Computed values

We ran r2SCAN meta-GGA on Sn2GeSiO8 (C2) and found that its density is 4.079 g/cm³, its mean distance to the nearest neighbour is 1.734 Å, its lattice constant a is 7.066 Å, its lattice constant b is 7.080 Å, its lattice constant c is 7.587 Å and its β of the conventional cell is 90.40 °.

When a neutral N vacancy (next to 4 Si) in GeSi5N8 (R-3m) (28-atom cell) is calculated with PBE+D3(BJ) (remark: doubtful: the moment doesn't fit the electron count, so bands are partly filled on this k-mesh), the calculated widest gap near the Fermi level is 1.152 eV and the calculated gap between filled and empty levels is 0.000 eV.

We ran GGA-PBEsol on the (10-10) surface of 4H-SiC (P63mc) (10.7 Å film, hydrogen-capped) and found that its surface energy relative to the bulk and H2 molecules is -0.029 J/m².

We ran GGA-PBE on rhombohedral Al4C3(11-20) (6.7 Å film) and found that its ionization potential is 4.64 eV.

Experiment gives In2O3 (Ia-3) an ionisation energy of 8.15 eV. We ran GGA-PBE on corundum-type In2O3(10-11) (R-3c) (6.9 Å film) and found that its ionization potential is 7.84 eV.

We ran GGA-PBE on a two-dimensional (2D) nanosheet of NbS2 and found that its lattice constant a is 3.343 Å and its height between the outermost atoms is 3.124 Å.

When a (001) film of TaC (about 9 Å thick, with Hf for the outermost Ta) is calculated with GGA-PBEsol, the density of states within about 0.2 eV of the Fermi level is 0.255 states/eV per atom.

We ran DFT-LDA on Sb substituting for Ge (site 2 of 3) in Ti4Ge3Si5 (C2) (1 in 9) (remark: doubtful: it includes the strain energy of another functional's geometry) and found that its substitution energy is 0.74 eV.

When Sn3PbS4 (Pm-3m) is calculated with r2SCAN meta-GGA, the volume is 25.1 Å³ per atom.

When ordered NbAs0.5P0.5(010) (Imm2) (8.5 Å film) is calculated with GGA-PBE, the density of states within about 0.2 eV of the Fermi level is 0.714 states/eV per atom.

When hafnium-site niobium (NbHf) in Li2HfWO6 (R3) (1 in 4) is calculated with r2SCAN meta-GGA (remark: doubtful), the net spin moment of the cell is 0.333 μB and the largest spin moment on one atom is 0.078 μB.

We ran revPBE on MgSiO3 (C2/m) and found that its hole mass (harmonic mean over directions) is 2.761 m_e.

We ran GGA-PBEsol on BaSi (Cmcm) (remark: doubtful) and found that its mean Fermi velocity is 2.881 10⁵ m/s.

We ran HSE06+D3(BJ)-ATM on neutral antimony on the arsenic site (SbAs) (site 2 of 3) in Al5PAs3Sb (R3m) (70-atom cell) and found that its calculated widest gap near the Fermi level is 1.203 eV and its calculated gap between filled and empty levels is 1.203 eV.

Experimentally, GaSe (P63mc) has a band gap of 2.3 eV (film, 3 layers, 77 K, scanning tunnelling spectroscopy). When a two-dimensional (2D) nanosheet of 4H-GaSe (2 layers) is calculated with HSE06@PBE, the calculated band gap is 2.22 eV.

When chromium-site iron (FeCr) in TiCrN2 (P4/mmm) (1 in 8) is calculated with GGA-PBEsol, the substitution energy is 0.89 eV.

When a neutral Zr vacancy in HfZr2TiO8 (P-42m) (24-atom cell) is calculated with GGA-PBE, the mean outward shift of the defect site's first shell of neighbours is 0.216 Å and the largest shift of a host atom is 0.278 Å.

When Ni substituting for Co in ScCoSn (Fmmm) (25% Ni) is calculated with revPBE, the density of states within about 0.4 eV of the Fermi level is 0.983 states/eV per atom, the net spin moment of the cell is 0.001 μB and the largest spin moment on one atom is 0.002 μB.

We ran r2SCAN meta-GGA on a neutral carbon-site vacancy (VC) (next to 6 Zr) in ordered Zr0.75Ti0.25C (Pm-3m) (32-atom cell, from the pure elements) and found that its formation energy is 1.50 eV.

When Ti2PBr (P-6m2) is calculated with GGA-PBE (remark: doubtful: the average over energy may be far from the value at the Fermi level itself, and can even change the other way), the density of states within about 0.4 eV of the Fermi level is 0.531 states/eV per atom.

We ran GGA-PBEsol on the (110) surface of SnGe (F-43m) (10.8 Å film, hydrogen-capped) and found that its calculated smallest direct gap is 0.544 eV.

When the (10-11) surface of PdIr (R-3m) (4.7 Å film) is calculated with RPBE, the work function is 4.83 eV.

We ran GGA-PBE on ordered Mg0.5Zn0.5Te (Cm) and found that its calculated band gap is 1.38 eV.

When MgSnCTe(11-20) (R3m) (5.8 Å film) is calculated with GGA-PBE, the calculated smallest direct gap is 0.581 eV.